{"compound": "orthorhombic Ge7SnSi2", "space_group": "Imm2", "method": "PET-OMat-S (machine-learned potential)", "volume [Å³/atom]": 24.3}
{"compound": "orthorhombic TiSi3O8", "space_group": "Immm", "system": "N_O (site 2 of 3), 1 in 24", "method": "DFT (PBE)", "net spin moment of the cell [μB]": 1, "largest spin moment on one atom [μB]": 0.880}
{"compound": "rhombohedral MgGeN2", "space_group": "R-3m", "system": "neutral Vac_Mg, 28-atom cell, from the pure elements", "method": "PET-MAD-S 1.6 (machine-learned potential)", "defect formation energy [eV]": 4.94}
{"compound": "monoclinic V2PAsS6", "space_group": "Cm", "system": "2D sheet, 1 layer", "method": "PBE+D3(BJ)", "remark": "doubtful", "work function [eV]": 4.78}
{"compound": "HfZr3N4", "space_group": "Pm-3m", "method": "DFT (PBEsol)", "density of states within about 0.4 eV of the Fermi level [states/eV per atom]": 0.322, "shear modulus (Hill average) [GPa]": 161.8, "Young's modulus (Hill average) [GPa]": 406.1, "highest zone-centre vibration of the computed cell [cm⁻¹]": 510.5, "energy of mixing from HfN and ZrN in the Fm-3m structure [meV/atom]": 2.172, "Poisson's ratio (Hill average)": 0.255}
{"compound": "rhombohedral Ca2N", "space_group": "R-3m", "system": "(11-20) facet, 3.6 Å film", "experiment": "Ca2N (R-3m): work function 3.5 eV (photoemission)", "method": "WC", "work function [eV]": 0.78}
{"compound": "Nb3Mo3N4", "space_group": "P4mm", "system": "C substituting for N (site 1 of 4), 25% C", "method": "SCAN", "density of states within about 0.4 eV of the Fermi level [states/eV per atom]": 0.403}
{"compound": "orthorhombic TiMoP2", "space_group": "Imm2", "method": "DFT (PBEsol)", "remark": "without LO-TO splitting", "top optical phonon [cm-1]": 423}
{"compound": "half-Heusler TaFeSb", "system": "neutral Vac_Fe, 24-atom cell", "experiment": "undoped TaFeSb (F-43m): band gap 0.53 eV (room-temperature FTIR reflectance)", "method": "DFT (r2SCAN)", "calculated widest gap near the Fermi level [eV]": 0.529, "calculated gap between filled and empty levels [eV]": 0.136}
{"compound": "trigonal MoAlGe", "space_group": "P3212", "method": "DFT (r2SCAN)", "lattice constant a [Å]": 4.819, "lattice constant c [Å]": 6.675, "density [g/cm³]": 7.256, "mean distance to the nearest neighbour [Å]": 2.618, "mean distance from Ge to its 10 nearest neighbours [Å]": 2.718}
{"compound": "SnGeO4", "space_group": "I-4m2", "system": "(100) surface, 5.9 Å film", "method": "DFT (PBE)", "surface energy [J/m2]": 0.75}
{"compound": "orthorhombic VSnO4", "space_group": "Cmmm", "method": "DFT (PBEsol)", "volume [Å³/atom]": 11.0}
{"compound": "trigonal RhAsI", "space_group": "P3m1", "system": "2D sheet, 3 layers", "method": "PBE+D3(BJ)", "remark": "doubtful", "height between the outermost atoms [Å]": 13.68}
{"compound": "rhombohedral GaIn3O6", "space_group": "R3", "system": "Si_Ga, 1 in 4", "method": "PET-OMAD-S (machine-learned potential)", "substitution energy [eV]": -1.66}
{"compound": "trigonal NbWS2Se2", "space_group": "P3m1", "method": "GFN1-xTB (tight binding)", "density of states within about 0.4 eV of the Fermi level [states/eV per atom]": 0.540}
{"compound": "tetragonal CuGaSe2", "space_group": "P-4m2", "experiment": "CuGaSe2 (chalcopyrite, I-42d): bulk modulus 71 GPa", "method": "DFT (PBEsol)", "bulk modulus [GPa]": 71}
{"compound": "In2SeS", "space_group": "Cm", "system": "sheet, 3 layers", "method": "GLLB-SC", "calculated band gap [eV]": 2.61}
{"compound": "hexagonal MnTe", "space_group": "P63/mmc", "system": "(11-20) facet, 8.3 Å film", "method": "DFT (PBEsol)", "remark": "not the ground state", "net moment [μB/atom]": 1.93}
{"compound": "tetragonal Ag3Al4", "space_group": "I4/mmm", "system": "neutral Ag_i, 35-atom cell", "method": "DFT-LDA", "remark": "doubtful", "density of states within about 0.4 eV of the Fermi level [states/eV per atom]": 0.284}
{"compound": "orthorhombic NiNb2S5", "space_group": "Cmcm", "method": "PBE+D3(BJ)", "density of states within about 0.4 eV of the Fermi level [states/eV per atom]": 0.281}
{"compound": "trigonal B3BiAsSb", "space_group": "P3m1", "system": "Si_As, 1 in 4", "method": "revPBE", "remark": "doubtful: it includes the strain energy of another functional's geometry", "substitution energy [eV]": 0.07}
{"compound": "fcc Sc", "experiment": "Sc (P63/mmc): bulk modulus 56.7 GPa (298 K)", "method": "DFT (PBEsol)", "bulk modulus [GPa]": 55}
{"compound": "orthorhombic NiCuO4", "space_group": "Imma", "method": "CHGNet 0.3.0 (machine-learned potential)", "bulk modulus [GPa]": 62}
{"compound": "rhombohedral Al3InGa4As8", "space_group": "R3m", "method": "MACE-MPA-0 (machine-learned potential)", "bulk modulus [GPa]": 67}
{"compound": "Ti2N2O", "space_group": "Cmc21", "system": "(110) surface, 20.5 Å film", "method": "DFT (PBEsol)", "surface energy [J/m2]": 1.21}
{"compound": "4H-ZnSe", "space_group": "P63mc", "system": "(10-10) surface, 6.9 Å film", "experiment": "ZnSe (F-43m): ionisation energy 6.82 eV (vacuum-cleaved surface)", "method": "DFT (PBEsol)", "ionization energy [eV]": 5.62}
{"compound": "orthorhombic Na2MnCl4", "space_group": "Pbam", "system": "neutral Vac_Mn, 28-atom cell", "method": "DFT (PBEsol)", "calculated widest gap near the Fermi level [eV]": 0.415, "calculated gap between filled and empty levels [eV]": 0.000}
{"compound": "tetragonal HfZr3O8", "space_group": "I-42m", "system": "neutral O_i, 24-atom cell, from the pure elements", "method": "revPBE", "remark": "doubtful: it includes the strain energy of another functional's geometry", "defect formation energy [eV]": 2.85}
{"compound": "orthorhombic Li2GeO3", "space_group": "Cmc21", "system": "(100) facet, 14.4 Å film", "method": "RPBE", "electron affinity [eV]": 2.15}
{"compound": "rhombohedral InAlO3", "space_group": "R3c", "method": "DFT (PBEsol)", "static permittivity": 13.2}
{"compound": "orthorhombic Zr2Ti2NbN5", "space_group": "Immm", "system": "(010) facet, 8.8 Å film", "method": "DFT (PBEsol)", "surface energy [J/m2]": 1.47}
{"compound": "tetragonal Ta2NbC3", "space_group": "I4/mmm", "system": "(001) facet, 6.7 Å film", "method": "DFT (PBE)", "work function [eV]": 3.60}